Calculated properties

At the DFT-PBEsol level, Ti4Pt (space group R-3m, rhombohedral) shows an elastic constant C33 of 266.7 GPa, an elastic constant C44 of 66.03 GPa, a Poisson's ratio (Hill average) of 0.318, a longitudinal speed of sound in a polycrystal of 5.341 km/s, a transverse speed of sound in a polycrystal of 2.761 km/s and an elastic Debye temperature of 368.4 K.
At the DFT-r2SCAN level, ScTlGeBr6 (space group P312, trigonal) (in the ScTlGeCl6 lattice) shows a calculated smallest direct gap of 2.532 eV.
At the r2SCAN+D3(BJ) level, TiPt3S3Se5 (space group Pm, monoclinic) shows a volume of 20.9 Å³/atom.
According to DFT-r2SCAN, In4GeS3 (space group I4/mmm) (-1% uniaxial strain along [100]) has a lowest optical phonon at the zone centre (negative if imaginary) of 50.33 cm⁻¹.
At the rev-vdW-DF2 level, ordered In0.5Al0.5Ge (space group P4/mmm, tetragonal) (remark: doubtful) shows a density of states within about 0.2 eV of the Fermi level of 0.397 states/eV per atom and a mean Fermi velocity of 10.23 10⁵ m/s.
At the MACE-MPA-0 (machine-learned potential) level, Sr2Li3Al4Si (space group P-4m2, tetragonal) shows an elastic constant C44 of 23.71 GPa, a Poisson's ratio (Hill average) of 0.276, a longitudinal speed of sound in a polycrystal of 5.053 km/s, a transverse speed of sound in a polycrystal of 2.811 km/s and an elastic Debye temperature of 334.4 K.
According to DFT-PBEsol, Zr2Ti3Al (space group R-3m) has a lowest optical phonon at the zone centre (negative if imaginary) of -126.6 cm⁻¹.
Experimentally, ZrP (Fm-3m) has a volume of 18.30 Å³/atom (diffraction). According to DFT-r2SCAN, ZrP (space group Fm-3m) has a volume of 18.5 Å³/atom.
At the MACE-MPA-0 (machine-learned potential) level, RhPt2Sn (space group P4/mmm, tetragonal) shows a formation energy of -0.38 eV/atom.
At the PBEsol+DMFT level, IrPdSi (space group F-43m) shows a calculated band gap of 0.00 eV.
At the DFT-HSE06 level, Ag3PO4 (space group I-42m, tetragonal) shows a calculated band gap of 1.71 eV.
At the HSE12s level, MgScCu2 (space group Immm, orthorhombic) shows a calculated band gap of 0.00 eV.